Calculated properties

Q: What does GGA-PBE give for Al4PAsSb2 (space group P3m1, no. 156)?
A: The electron effective mass is 0.21 m_0.

Task: estimate the DFT-LDA result for Ba2ZrTiO6 (space group P4/mmm) (remark: doubtful).
Answer: electron effective mass 0.67 m_0

When unstrained ZnS (phase not stated) is measured, the electron mass is 0.27 m_e (300 K, zincblende and wurtzite not distinguished).
Q: What does DFT-LDA give for 8H-zinc sulfide ((0001) biaxial strain, ε = +1.6%)?
A: The electron effective mass is 0.16 m_0.

Task: estimate the LDA (VWN) result for a sheet of Pb2SSe (remark: doubtful).
Answer: electron effective mass 0.13 m_0

Q: What does GGA-PBEsol give for In3GaO6 (space group R3, no. 146) ((11-20) biaxial strain, ε = +2.4%)?
A: The electron effective mass is 0.15 m_0.

Q: What does DFT-LDA give for KYSn2O6 (space group Amm2, no. 38)?
A: The electron effective mass is 0.23 m_0.

Q: What does SCAN give for Ga2AlSbAs2 (space group Cm, no. 8) ((001) biaxial strain, ε = -1%)?
A: The electron effective mass is 0.06 m_0.

Task: estimate the GGA-PBEsol result for Cd2ZnTe3 (space group Imm2, no. 44).
Answer: electron effective mass 0.06 m_0

Q: What does WC give for Ti2N2O (space group Cmc2_1, no. 36)?
A: The electron effective mass is 0.94 m_0.

Task: estimate the vdW-DF2 result for InAl4Sb5 (space group R3m) (at 3 GPa) (remark: doubtful).
Answer: electron effective mass 0.28 m_0

Task: estimate the RPBE result for Ba3Ti2PbO9 (space group Cmmm).
Answer: electron effective mass 0.44 m_0

Task: estimate the r2SCAN+D3(BJ) result for Si2O3H2 (space group R-3, no. 148) (under uniaxial strain of -1.2% in the [0001] direction).
Answer: electron effective mass 1.18 m_0

Q: What does GLLB-SC give for tetragonal spinel lithium zinc niobate (under uniaxial strain of +1.6% in the [001] direction)?
A: The electron effective mass is 0.89 m_0.

Q: What does GGA-PBEsol give for CdZnW2O8 (space group P2, no. 3) (remark: doubtful)?
A: The electron effective mass is 1.71 m_0.

As measured, Cu2O (Pn-3m) has an electron mass of 1 m_e (cuprite, single crystal, 1.2 K, magneto-absorption up to 32 T with exciton level fit).
Task: estimate the GGA-PBEsol result for Cu2O (cuprous oxide) (space group Pn-3m, no. 224).
Answer: electron effective mass 0.94 m_0

Q: What does GGA-PBEsol give for Ge3Si3N8 (space group R3, no. 146)?
A: The electron effective mass is 0.35 m_0.

Q: What does mBJ give for LiMg6AlO8 (space group P4/mmm, no. 123)?
A: The electron effective mass is 0.45 m_0.

Q: What does GGA-PBEsol give for Hf2TiSnO8 (space group Immm, no. 71) (under uniaxial strain of +1.5% in the [010] direction)?
A: The electron effective mass is 0.71 m_0.

Q: What does GGA-PBEsol give for CaAl2ZrO6 (space group R32, no. 155) (P = 4.5 GPa)?
A: The electron effective mass is 1.95 m_0.

Q: What does DFT-LDA give for HgMgSeTe (space group R3m, no. 160) (remark: doubtful: the gap is so narrow that the bands may be inverted)?
A: The electron effective mass is 0.04 m_0.

Q: What does GGA-PBEsol give for CdZnSe2 (space group P6_3mc, no. 186) ((0001) biaxial strain, ε = -3%)?
A: The electron effective mass is 0.07 m_0.

Q: What does GGA-PBE give for InGa3AlP5 (space group Imm2, no. 44)?
A: The electron effective mass is 0.11 m_0.

Q: What does r²SCAN give for PbHg5S6 (space group Pm, no. 6)?
A: The electron effective mass is 0.23 m_0.

Task: estimate the GGA-PBEsol result for Cd3Zn3S5Se (space group Cm, no. 8) (+1% (001) biaxial strain, out-of-plane dimension fixed).
Answer: electron effective mass 0.12 m_0